Simulation summary

PBEsol+SOC predicts that a (110) slab of ZnPdRhFe (#216) (4.2-Å-thick slab) has a vacuum work function of 4.79 eV.
DFT (r2SCAN) gives IrCs4S3O (#1) (remark: not the ground state; doubtful) a CBM effective mass of 3.75 m₀.
DFT (r2SCAN) gives a neutral H interstitial in Hf6CN2 (P-31m) (27-atom cell, from the pure elements) a formation energy E_f of -1.14 eV.
DFT (r2SCAN) gives S substituting for P (4-fold site) in Y2Ir4CuP3 (P-4m2) (1 in 12) an a-axis lattice constant of 4.035 Å, a unit-cell parameter c of 9.840 Å, a mean dopant-site bond length (CN = 4) of 2.424 Å and a lattice volume change on a per-atom basis of 0.099 %.
hybrid DFT (HSE06) predicts that a neutral Te vacancy defect (site 1 of 2) in InLa4Te3 (#139) (32-atom cell, μ_i = μ_i(pure element)) (remark: doubtful: it includes the strain energy of another functional's geometry) has a formation energy E_f of 4.53 eV.
DFT (r2SCAN) predicts that a (11-20) slab of Cd2RbCsP2 (#164) (8.8-Å-thick slab) has an ionization potential (IP) of 3.54 eV.
DFT (r2SCAN) gives a neutral Nb vacancy defect in PdNbGe (#189) (27 atoms per supercell) an average DOS within approximately ±0.4 eV of the Fermi level of 0.598 states/eV per atom.
DFT (r2SCAN) predicts that In5Pt (#140) has a volume of 23.1 Å³/atom.
DFT (r2SCAN) predicts that Cu on the Zn site in ZnNi4U (#216) (sublattice concentration 1/4) has a substitution energy E_sub of 0.24 eV.
r2SCAN+SOC gives a (110) slab of HfSc2Mg (#123) (4.5-Å-thick slab) (remark: doubtful: it includes the strain energy of another functional's geometry) a surface energy of 1.23 J m⁻².
DFT (r2SCAN) gives HgScRbBr6 (#149) (remark: doubtful) a direction-averaged hole mass m_h (harmonic mean) of 3.345 m₀.
PET-OMat-S (machine-learned potential) gives Hf2CoSn (P21/m) a volume of 19.5 Å³/atom.
HISS gives a (11-20) slab of Cd2KCsSb2 (#164) (9.6-Å-thick slab) an ionization potential (IP) of 4.16 eV.
DFT (r2SCAN) gives P on the N site (next to 2 Fe) in FeAc2N3 (#71) (sublattice concentration 1/18) (remark: doubtful) a substitution energy E_sub of 1.46 eV.
DFT-PBEsol gives Co2AgCu2 (P3m1) an average DOS within approximately ±0.4 eV of the Fermi level of 0.733 states/eV per atom, a spin polarization near the Fermi level of -50.53 % and a max. atomic spin moment m_s of 1.668 Bohr magnetons.
SevenNet-0 (machine-learned potential) gives Na2Co2CaBa3N2 (#69) a volume of 24.8 Å³/atom.
HSEsol gives a (100) slab of SrGeV2O8 (#12) (8.4-Å-thick slab) an ionization potential (IP) of 7.44 eV.
DFT (r2SCAN) gives Al2PAs (#122) a bulk modulus K of 84 GPa.
DFT-PBEsol predicts that a (10-10) slab of Ag3Pt2Sc3 (#189) (12.5-Å-thick slab) has an average DOS within approximately ±0.2 eV of the Fermi level of 0.644 states/eV per atom.
DFT (r2SCAN) predicts that a (11-20) slab of Al5Ga (#187) (5.7-Å-thick slab) (remark: doubtful) has a vacuum work function of 4.03 eV.
DFT-PBEsol gives Bi4In2Ba3 (#12) (remark: without LO-TO splitting) a highest phonon wavenumber at q = 0 (without LO–TO splitting) of 129 cm-1.
MS-PBEl predicts that a neutral Sc antisite on the Y site (site 2 of 3) in Sc3Y5Sb8 (#166) (32-atom cell, μ_i = μ_i(pure element)) (remark: doubtful: it includes the strain energy of another functional's geometry) has a formation energy E_f of 0.40 eV.
PBEsol+SOC gives Zr (Fm-3m) a calculated band gap of 0.00 eV. In experiments on Zr (phase not stated), the band gap is 0 eV (a metal, no gap).
DFT (r2SCAN) gives As on the P site in hexagonal bismuth orthophosphate (#152) (sublattice concentration 1/6) a calculated maximum gap around the Fermi energy of 4.561 eV and a calculated energy gap between occupied and unoccupied states of 4.561 eV. In experiments on undoped BiPO4 (P21/c), the band gap is 4.49 eV (powder, diffuse reflectance).